Computed values

Crystal	Symmetry	Case	Functional	Remark	Result	expt.
VPd<sub>4</sub>Cu<sub>3</sub>	Pmma	chromium-for-vanadium substitution, site fraction 1/4	DFT (PBEsol)	doubtful	lattice constant a 8.635 Å; b lattice parameter 5.490 Å; c lattice constant 4.451 Å; mean distance between the dopant and its 12 nearest neighbours 2.669 Å; relative change in volume per atom 0.247 %	-
MgIn<sub>2</sub>Ga<sub>2</sub>	P4/mbm	-	r2SCAN meta-GGA	-	lattice constant a 7.232 Å; c lattice constant 4.220 Å	-
Ce<sub>2</sub>InGe<sub>2</sub>	P4/mbm	-	DFT (PBEsol)	-	lattice constant a 7.328 Å; c lattice constant 4.331 Å	a = 7.563, c = 4.381 Å (diffraction)
montroydite (mercury monoxide)	Pnma	-	r²SCAN+rVV10	doubtful	lattice constant a 6.642 Å	a = 6.613, b = 5.521, c = 3.522 Å (diffraction, on the paper's own axes)
Ta<sub>3</sub>W<sub>4</sub>Mo	P4/mmm	bismuth-for-tantalum substitution (site 2 of 2), site fraction 1/12	r2SCAN meta-GGA	-	lattice constant a 3.214 Å; c lattice constant 12.94 Å; mean distance between the dopant and its 8 nearest neighbours 2.866 Å; relative change in volume per atom 1.160 %	-
ordered GeS<sub>0.5</sub>Se<sub>0.25</sub>Te<sub>0.25</sub>	R3m	-	HSE06 hybrid DFT	-	lattice constant a 3.916 Å; c lattice constant 41.72 Å; density ρ 5.046 g cm⁻³; mean NN distance 2.624 Å; smallest interatomic separation 2.554 Å	-
NbSiSe	P4/nmm	-	r²SCAN+D3(BJ)	-	lattice constant a 3.421 Å; c lattice constant 9.335 Å	-
InAl<sub>4</sub>N<sub>2</sub>P<sub>3</sub>	R3m	-	HSE06 hybrid DFT	-	lattice constant a 3.642 Å; c lattice constant 44.83 Å; density ρ 3.324 g cm⁻³; mean NN distance 2.107 Å; smallest interatomic separation 1.871 Å	-
La2RuNi3Si4	P-4m2	-	r2SCAN meta-GGA	-	lattice constant a 4.065 Å; c lattice constant 9.916 Å	-
rock-salt indium monophosphide	-	tungsten-for-indium substitution, site fraction 1/16	r2SCAN meta-GGA	-	lattice constant a 5.490 Å; mean distance between the dopant and its 6 nearest neighbours 2.517 Å; relative change in volume per atom -0.145 %	-
Ag<sub>5</sub>Cu<sub>4</sub>	I4/mmm	nickel-for-copper substitution (8-fold site), 25% Ni doping	r2SCAN meta-GGA	-	lattice constant a 2.872 Å; c lattice constant 31.75 Å; mean distance between the dopant and its 8 nearest neighbours 2.435 Å; relative change in volume per atom -1.027 %	-
Ni3Au3Te8	R-3m	Ga substituting for Au (4-fold site), 1 in 6	r2SCAN meta-GGA	-	lattice constant a 7.847 Å; c lattice constant 19.84 Å; mean distance between the dopant and its 4 nearest neighbours 2.684 Å; relative change in volume per atom 0.480 %	-